First-principles data

| Crystal | Symmetry | Case | Theory | Remark | Theoretical band gap [eV] | measured |
|---|---|---|---|---|---|---|
| tetragonal Ti2PN | P4/mmm, No. 123 | at 3 GPa | GGA-PBE | - | 0.00 | - |
| tetragonal ordered SnHf0.5Ti0.5O3 | I4mm, No. 107 | on the lattice of Ge2HfTiO6 | PBEsol+U | - | 1.28 | - |
| cubic strontium titanium trioxide | - | at 4.5 GPa | PBEsol0 | - | 4.02 | SrTiO3 (Pm-3m) at ambient pressure: band gap = 3.2 eV (powder, photoelectrochemical photocurrent spectrum) |
| orthorhombic TaMo | Cmmm, No. 65 | - | PBE+SOC | - | 0.00 | - |
| rhombohedral VCr2AlO6 | R3, No. 146 | -2% biaxial strain in the (0001) plane | HSEsol | not the ground state | 3.09 | - |
| hexagonal NiPdAs | P-62m, No. 189 | - | MS2 | - | 0.00 | - |
| orthorhombic lutetium orthoaluminate (LuAlO3) | Imma, No. 74 | - | PBE0@PBE | - | 7.11 | - |
| rhombohedral InSn | R-3m, No. 166 | - | GGA-PBE | - | 0.00 | InSn (phase not stated): band gap = 0 eV (a metal, no gap) |
| triclinic Bi3SbSTe5 | P1, No. 1 | +1.5% shear strain between [010] and [100] | PBE+D3(BJ) | doubtful: it relaxed to a cell whose proportions differ from the given one's by over 8% | 0.12 | - |
| orthorhombic yttrium monoaluminate (YAlO3) | Imma, No. 74 | - | HSE06@PBE | - | 6.30 | - |
| monoclinic NbMo2CrN4 | P2/m, No. 10 | - | AM05 | - | 0.00 | - |
| cubic NaSrIn3P4 | P-43m, No. 215 | +3% biaxial strain in the (001) plane, other dimensions held | GGA-PBE | - | 0.00 | - |
| triclinic YSc2AlN4 | P1, No. 1 | P1 order with 58% unlike pairs | HSE | - | 1.43 | - |
| orthorhombic ZnSnO2 | Imma, No. 74 | - | LDA | - | 1.28 | - |
| orthorhombic ordered Ga0.75Al0.25Sb | Pmm2, No. 25 | - | GGA-PBEsol | - | 0.29 | - |
| Y2S3 | - | sheet | HSE06@PBE | - | 3.60 | - |
| trigonal ordered In0.25Ga0.75S | P3m1, No. 156 | - | HSE | - | 1.99 | - |
| cristobalite-type AlPO4 | I-4 | - | GGA-PBE | - | 5.65 | AlPO4 (phase not stated): optical gap = 8.1 eV |
| trigonal PbSi7C8 | P3m1, No. 156 | - | LDA | doubtful: the gap is so narrow that the bands may be crossed or inverted | 0.08 | - |
| rock-salt CsBr | Fm-3m | - | PBE0 | - | 6.22 | CsBr (CsCl type, Pm-3m): band gap = 7.3 eV (mostly low-temperature values) |
| tetragonal ordered Al0.5In0.5N | P-4m2, No. 115 | on the lattice of ScInN2 | GW (G₀W₀@PBEsol) | - | 0.98 | Al0.5In0.5N (alloy, wurtzite, P63mc): optical gap = 2.56 eV (film, sputtered on sapphire, degenerate n-type 10^20-10^21 cm-3, Burstein-Moss shifted) |
| rhombohedral Pb6SnSe7 | R-3, No. 148 | on the lattice of Pb6SnS7 | GGA-PBE | - | 0.00 | - |
| B4 magnesium monoxide | - | - | GW (G₀W₀@PBE) | - | 5.56 | MgO (magnesia, Fm-3m): band gap = 7.8 eV |
| trigonal ordered Hg0.5Zn0.5S0.5Se0.5 | P3m1, No. 156 | +0.8% biaxial strain in the (0001) plane | HSE | - | 0.84 | - |